Cl6Cs2KV (Fm-3m)
functional: DFT-PBEsol
volume: 29.7 Å³ per atom

chalcopyrite As2SnZn, [110] axis strained uniaxially by +0.8%
functional: DFT-HSE06
theoretical smallest direct gap: 0.657 eV
energy relative to the unstrained cell: 0.441 meV/atom
uniaxial stress, positive in tension: 0.734 GPa
expt.: unstrained As2SnZn (I-42d): band gap = 0.7 eV (polycrystal, thermal gap from Arrhenius slope of high-temperature conductivity)

F2Ge2O (P4_2/nmc)
functional: PBE0@PBE
theoretical band gap: 4.62 eV

RbRhS2 (R-3m)
functional: DFT-PBEsol
volume: 20.4 Å³ per atom

Pb3Zn2S5 (I4/mmm)
functional: DFT-HSE06
formation energy: -0.52 eV per atom

Nb2Rh2InSb (I-42d)
functional: PET-OMAD-S (machine-learned potential)
formation energy: -0.42 eV per atom

Ag2O2Pd (Immm), biaxial ε∥ = -1%, (010) plane
functional: r²SCAN+rVV10
volume: 13.2 Å³ per atom
expt.: unstrained Ag2O2Pd (Immm): volume = 13.56 Å³/atom (diffraction)

CoGeZr (Pnma), [010] axis strained uniaxially by -2%
functional: HISS
theoretical band gap: 0.00 eV

Au2Sn2Sr (P4/nmm)
functional: DFT (LDA)
remark: doubtful
density of states within about 0.2 eV of the Fermi level: 0.402 states/eV per atom

Nb3Ir (Pm-3n), -0.5% uniaxial strain along [111]
functional: DFT-PBEsol
volume: 16.6 Å³ per atom
expt.: unstrained Nb3Ir (Pm-3n): volume = 16.89 Å³/atom (diffraction)

Br3CoCs (Pm-3m)
functional: PET-OMat-S (machine-learned potential)
remark: not the ground state
bulk modulus: 27 GPa

Pb4GeTe5 (R-3m)
functional: r²SCAN+rVV10
theoretical band gap: 0.87 eV